With DFT-HSE06, we obtain for Mg<sub>2</sub>CdS<sub>2</sub>Te in Cmc2<sub>1</sub> (keeping the Mg<sub>2</sub>ZnS<sub>2</sub>Te lattice) a theoretical energy gap of 3.33 eV.
With DFT-HSE06, we obtain for KNaCu2TeSe in P-3m1 (+1.8% shear strain between [11-20] and [1-100]) a theoretical energy gap of 0.79 eV.
With HSE06@PBE, we obtain for SiO<sub>2</sub> in I4<sub>1</sub>/amd a theoretical energy gap of 8.18 eV. Experiment gives SiO2 (hexagonal, P3121) a band gap of 8.9 eV (direct).
With DFT (LDA), we obtain for Sr<sub>2</sub>Pb<sub>4</sub>O<sub>4</sub>BrCl<sub>3</sub> in P1 (under biaxial strain of -3% in the (001) plane, other dimensions fixed) a theoretical energy gap of 2.08 eV.
With rev-vdW-DF2, we obtain for 2H-SnS<sub>2</sub> in P-3m1 a theoretical energy gap of 1.15 eV. As measured, it has a band gap of 2.34 eV (indirect absorption edge at 5-300 K).
Calculations on half-Heusler TiPtGe in F-43m (+2.4% (110) biaxial strain) with DFT (LDA) yield a theoretical energy gap of 0.64 eV.
With HISS, we obtain for Mg4Pt2PdIn in R-3m a theoretical energy gap of 0.00 eV.
Calculations on Sr<sub>12</sub>Si<sub>3</sub>GeO<sub>4</sub> in Pm (-3% [001] uniaxial strain) with DFT-r2SCAN yield a theoretical energy gap of 0.47 eV.
Calculations on Ag2O3 in Fdd2 (+2% biaxial strain in the (100) plane) with DFT-HSE06 yield a theoretical energy gap of 1.69 eV.
With DD-r2SCANH, we obtain for C<sub>6</sub>Al<sub>2</sub>Cl<sub>10</sub>N<sub>2</sub>S<sub>4</sub> in P-1 a theoretical energy gap of 2.52 eV.
With HSE03, we obtain for Ti<sub>2</sub>Co in I4/mmm (+2.4% [110] uniaxial strain) a theoretical energy gap of 0.00 eV. Experimentally, unstrained Ti2Co (Fd-3m) has a band gap of 0 eV (a metal, no gap).
With DFT-HSE06, we obtain for Ni<sub>2</sub>CuIn in P4/mmm a theoretical energy gap of 0.00 eV.
Calculations on AuCl<sub>3</sub> in P2<sub>1</sub>/c (under biaxial strain of +2.25% in the (001) plane, other dimensions fixed) with revPBE0 yield a theoretical energy gap of 3.16 eV.
Calculations on Hf<sub>4</sub>MnFe<sub>3</sub> in P4/mmm (under 2 GPa pressure) with DFT-HSE06 yield a theoretical energy gap of 0.00 eV.
With DFT-HSE06, we obtain for TiGa<sub>2</sub>F<sub>8</sub> in C2/m a theoretical energy gap of 3.41 eV.
With mBJ, we obtain for KSiO<sub>2</sub>H in Cmcm (keeping the KCO<sub>2</sub>H lattice) a theoretical energy gap of 4.09 eV.
Calculations on Cu<sub>2</sub>CdO<sub>4</sub> in I4<sub>1</sub>/a with DFT-HSE06 (remark: doubtful: two programs disagree under PBEsol) yield a theoretical energy gap of 1.72 eV.
With DD-PBE0, we obtain for Ca<sub>3</sub>SiO<sub>5</sub> in I4/mcm a theoretical energy gap of 6.71 eV.
Calculations on V<sub>2</sub>O<sub>5</sub> in P-1 with M06 yield a theoretical energy gap of 4.45 eV. In experiments on V2O5 (Pmmn), the band gap is 2.34 eV.
Calculations on BaSrCa<sub>4</sub>P<sub>2</sub>Bi<sub>2</sub> in P4mm (P4mm configuration, 0% heteroatomic pairs) with HSEsol yield a theoretical energy gap of 1.43 eV.
With DFT-HSE06, we obtain for Ir<sub>2</sub>Ni<sub>2</sub>GeSi in P4mm a theoretical energy gap of 0.00 eV.
Calculations on GaAlNBi in Pmn2<sub>1</sub> with DFT-HSE06 yield a theoretical energy gap of 0.00 eV.
Calculations on Ir2NiCu2Al5 in Cm (-1.5% biaxial strain in the (010) plane) with HSE12s yield a theoretical energy gap of 0.00 eV.
Calculations on SnCdSeTe in Pmmm (under 2 GPa pressure) with DFT-r2SCAN yield a theoretical energy gap of 0.00 eV.
With PBE0, we obtain for CH<sub>2</sub>ClI in Pna2<sub>1</sub> (+1% (001) biaxial strain) a theoretical energy gap of 5.42 eV.
Calculations on Ca5Se4Te in I4/m with sX-LDA yield a theoretical energy gap of 2.52 eV.
With DFT-HSE06, we obtain for BeCd<sub>2</sub>Se<sub>2</sub>Te in P3m1 (keeping the BeZn<sub>2</sub>Se<sub>2</sub>Te lattice) a theoretical energy gap of 2.39 eV.
Calculations on AuCo<sub>2</sub>InSn<sub>4</sub> in P-3m1 with DFT-HSE06 yield a theoretical energy gap of 0.00 eV.
Calculations on HfPtSSe<sub>3</sub> in Pm with QSGW yield a theoretical energy gap of 1.15 eV.
With DD-r2SCANH, we obtain for C<sub>3</sub>H<sub>6</sub>N<sub>10</sub>O<sub>3</sub> in P1 a theoretical energy gap of 3.41 eV.
Calculations on MnCo<sub>2</sub>Pd<sub>9</sub> in P4/mmm with DFT-HSE06 yield a theoretical energy gap of 0.00 eV.
With r2SCAN-L, we obtain for HgGa4As4Se in R3m (+2.4% uniaxial strain along [1-100]) a theoretical energy gap of 0.20 eV.